DFT results

compound; space group; case; experiment; theory; result
NiSi₃P₄; I4̄2m, no. 121; +1% (001) biaxial strain; -; PET-MAD-S 1.6+D3(BJ) (machine-learned potential); "E(ε) − E(0) 1.378 meV per atom; mean in-plane stress σ_∥ (positive = tensile) 1.278 GPa"
NbTi₃C₄; Pm3̄m, no. 221; -; -; PET-OMAD-S (machine-learned potential); "S-wave velocity of the polycrystalline material 5.314 km/s; Debye temperature from elastic constants 808.4 K"
Al₂MgO₄ spinel; -; P = 1.5 GPa; -; HSE06@PBE; computed energy gap 7.1 eV
AlScN₂; P4/mmm, no. 123; -; -; LDA; "modulus of rigidity (Hill average) 187.0 GPa; Young's modulus (Voigt–Reuss–Hill average) 445.7 GPa; highest Γ-point phonon frequency of the simulation cell 647.2 cm-1; E_mix (ref. ScN and AlN, both Fm3̄m) 195.4 meV per atom; polycrystalline Poisson's ratio ν (Hill average) 0.192; longitudinal wave velocity of the polycrystalline aggregate 10.72 km/s"
cubic ZnS; -; -2.4% [111] uniaxial strain; unstrained ZnS (zincblende, F-43m): band gap = 3.68 eV (300 K); PW91; computed smallest valence-to-conduction band gap at the same k-point 1.921 eV
AlN; F-43m; -; "AlN (P63mc): shear modulus = 131 GPa (ceramic, average over several tests, plate impact tests); AlN (hexagonal, P63mc): Young's modulus = 310 GPa"; LDA; "modulus of rigidity (Hill average) 123.8 GPa; Young's modulus (Voigt–Reuss–Hill average) 310.6 GPa; elastic constant C11 300.4 GPa; elastic constant C12 166.6 GPa; elastic constant C44 186.7 GPa"
ScLaO₃; P6̄m2, no. 187; -; ScLaO3 (perovskite, Pnma): density = 5.786 g/cm³ (from unit-cell volume); PBEsol; "a 5.940 angstrom; unit cell dimension c 2.993 angstrom; mass density 4.210 g cm⁻³; mean nearest-neighbour distance 2.208 angstrom; min. La–1NN distance 2.395 angstrom; longest La bond length in the first coordination shell 2.395 angstrom"
AlB2-type YB₂; P6/mmm, no. 191; P = 12 GPa; -; PBEsol; Debye temperature from elastic constants 848.1 K
HgCdSeTe; Pmm2; -; -; PBEsol; "mass density 6.856 g cm⁻³; mean nearest-neighbour distance 2.702 angstrom; a 4.473 angstrom; b 4.475 angstrom; unit cell dimension c 6.287 angstrom; mean Cd-site bond distance (CN = 4) 2.728 angstrom"
GeSi₃; P3m1, no. 156; -1.5% [0001] uniaxial strain; -; GW (G0W0@PBE); computed energy gap 0.8 eV
AlB2-type MgB₂; P6/mmm, no. 191; -1.5% [112̄0] uniaxial strain; unstrained MgB2 (P6/mmm): electron–phonon coupling constant = 0.89 (polycrystal, 87.7% dense, by McMillan's formula, McMillan formula with Tc = 39 K); r²SCAN; "electron-phonon coupling strength λ 0.666; mean free path of electrons at 300 K 18.94 nm"
niggliite (SnPt); -; P = 2 GPa; SnPt (P63/mmc) at ambient pressure: volume = 19.78 Å³/atom (diffraction); PET-OMAD-S (machine-learned potential); volume 20 Å^3/atom